Pd7Co [Fm-3m, cubic] / r2SCAN meta-GGA / volume: 14.6 Å³ per atom
Ga2PdCuTi2 [P-6m2, hexagonal] / PET-OMAD-S (machine-learned potential) / volume: 14.5 Å³ per atom
TiZrHfS6 [Cm, monoclinic], uniaxial [010] strain of -2.4% / rVV10 / volume: 21.5 Å³ per atom
GaInSe2 [C2/c, monoclinic] / PBEsol+D3 (remark: doubtful: it relaxed to a cell whose proportions differ from the given one's by over 8%) / volume: 23.8 Å³ per atom
WOCl4 [I4] / rVV10 / volume: 23.1 Å³ per atom [experiment: volume 23.94 Å³/atom (diffraction)]
Nb2Sc5O12 [C2/m, monoclinic] / r2SCAN meta-GGA / volume: 11.6 Å³ per atom
KBrF2 [C2/m, monoclinic] / HSE06 hybrid DFT / volume: 24.5 Å³ per atom
InAgTe2 [C2/m, monoclinic] / r2SCAN meta-GGA / volume: 27.2 Å³ per atom [experiment: InAgTe2 (I-42d): volume 33.02 Å³/atom (diffraction)]
Nb2MoRu [Fm-3m] / PET-OMAD-S (machine-learned potential) / volume: 15.8 Å³ per atom
Zn6SeS5 [P-62m, hexagonal] / DFT-LDA / volume: 15.9 Å³ per atom
La2CuPS5 [Ima2] / r2SCAN meta-GGA / volume: 21.0 Å³ per atom
AuBa2O2F [R-3m, rhombohedral] / r2SCAN meta-GGA / volume: 22.3 Å³ per atom
GaAuNiSr [R3m, rhombohedral] / r2SCAN+rVV10 / volume: 21.2 Å³ per atom
Ga2W [R-3m, rhombohedral] / BEEF-vdW / volume: 17.2 Å³ per atom
CaF2 [Fm-3m, cubic] / PET-MAD-S 1.6 (machine-learned potential) / volume: 13.5 Å³ per atom [experiment: volume 13.50 Å³/atom (100 K, diffraction)]
AgNiBa2As2 [P-6m2, hexagonal] / r2SCAN+rVV10 / volume: 25.7 Å³ per atom